Simulation summary

formula  symmetry  case  experiment  method  result
ZrGa2-type TiAl2  -  -  a = 3.959, b = 12.094, c = 4.032 Å (diffraction, on the paper's own axes); TiAl2 (I41/amd): density 3.512 g/cm³ (X-ray density)  DFT (PBEsol)  lattice constant a 3.900 Å; length of lattice vector b 12.05 Å; lattice parameter c 3.972 Å; volumetric mass density 3.622 g/cm³; mean nearest-neighbour distance 2.710 Å
GaAlN2  P3m1, No. 156  +1% biaxial strain in the (0001) plane  -  DFT (PBE)  lattice constant a 3.205 Å; lattice parameter c 5.122 Å; volumetric mass density 4.546 g/cm³; mean nearest-neighbour distance 1.930 Å; shortest Ga nearest-neighbour distance 1.964 Å; d_max from Ga to its first coordination shell 1.988 Å
Rb3LiV2O7  C2221, No. 20  -  -  PBE+U  lattice constant a 6.615 Å; length of lattice vector b 9.923 Å; lattice parameter c 14.56 Å
Sn3Se4Te2  P-3m1, No. 164  -2% biaxial strain in the (0001) plane  -  PBE+D3(BJ)  lattice constant a 3.825 Å; lattice parameter c 18.78 Å; volumetric mass density 6.471 g/cm³; mean nearest-neighbour distance 2.792 Å; shortest Sn nearest-neighbour distance 2.724 Å; d_max from Sn to its first coordination shell 2.918 Å
LuYAl2O6  Imm2, No. 44  -  -  DFT (r2SCAN)  lattice constant a 5.187 Å; length of lattice vector b 7.412 Å; lattice parameter c 5.212 Å; volumetric mass density 6.859 g/cm³; mean nearest-neighbour distance 1.949 Å
Rb2AuVF8  Immm, No. 71  -  -  PBE+U  lattice constant a 5.467 Å; length of lattice vector b 6.542 Å; lattice parameter c 12.37 Å
Lu2CoAl3  P63/mmc, No. 194  -  -  DFT (PBE)  lattice constant a 5.418 Å; lattice parameter c 8.480 Å
ZrTa2TiSi4  Pmm2, No. 25  +0.75% uniaxial strain along [010]  -  DFT (PBE)  lattice constant a 3.621 Å; length of lattice vector b 7.687 Å; lattice parameter c 4.667 Å; volumetric mass density 7.840 g/cm³; mean nearest-neighbour distance 2.640 Å; shortest Zr nearest-neighbour distance 2.683 Å
InAuO  Cmme, No. 67  at 3 GPa  -  DFT (PBE)  lattice constant a 6.275 Å; length of lattice vector b 8.553 Å; lattice parameter c 4.459 Å; volumetric mass density 9.097 g/cm³; mean nearest-neighbour distance 2.132 Å; shortest In nearest-neighbour distance 2.337 Å
YSc2N3  I4/mmm, No. 139  -  -  DFT (PBE)  lattice constant a 3.308 Å; lattice parameter c 13.93 Å; volumetric mass density 4.811 g/cm³; mean nearest-neighbour distance 2.233 Å
high-temperature clinoenstatite (MgSiO3)  C2/c, No. 15  -0.5% biaxial strain in the (010) plane  unstrained MgSiO3 (enstatite, Pbca): density 3.19 g/cm³ (initial density before shock)  DFT (PBE)  lattice constant a 9.465 Å; length of lattice vector b 8.974 Å; lattice parameter c 5.031 Å; volumetric mass density 3.203 g/cm³; mean nearest-neighbour distance 1.711 Å; shortest O nearest-neighbour distance 1.603 Å
FeCoB2  P21/m, No. 11  +0.8% biaxial strain in the (001) plane  -  DFT (PBE)  lattice constant a 3.992 Å; length of lattice vector b 3.033 Å; lattice parameter c 5.225 Å; volumetric mass density 7.162 g/cm³; mean nearest-neighbour distance 1.963 Å; shortest B nearest-neighbour distance 1.820 Å
Sr2HfZrO6  I4/m  -  -  DFT (PBE)  lattice constant a 5.797 Å; lattice parameter c 8.364 Å; volumetric mass density 6.391 g/cm³; mean nearest-neighbour distance 2.197 Å
InAlO3  R3m, No. 160  -  -  PBE+D3(BJ)  lattice constant a 3.155 Å; lattice parameter c 20.91 Å; volumetric mass density 5.243 g/cm³; mean nearest-neighbour distance 1.992 Å
CsCNS  Pnma, No. 62  -  a = 7.978, b = 6.332, c = 8.332 Å (diffraction, on the paper's own axes), density 2.98 g/cm³ (orthorhombic)  DFT (PBEsol)  lattice constant a 7.943 Å; length of lattice vector b 6.244 Å; lattice parameter c 8.263 Å; volumetric mass density 3.096 g/cm³; mean nearest-neighbour distance 1.785 Å
Ni8Ge3Si  Imm2  at 6 GPa  -  DFT (PBEsol)  lattice constant a 3.915 Å; length of lattice vector b 9.869 Å; lattice parameter c 6.789 Å; volumetric mass density 9.059 g/cm³; mean nearest-neighbour distance 2.319 Å; shortest Ni nearest-neighbour distance 2.232 Å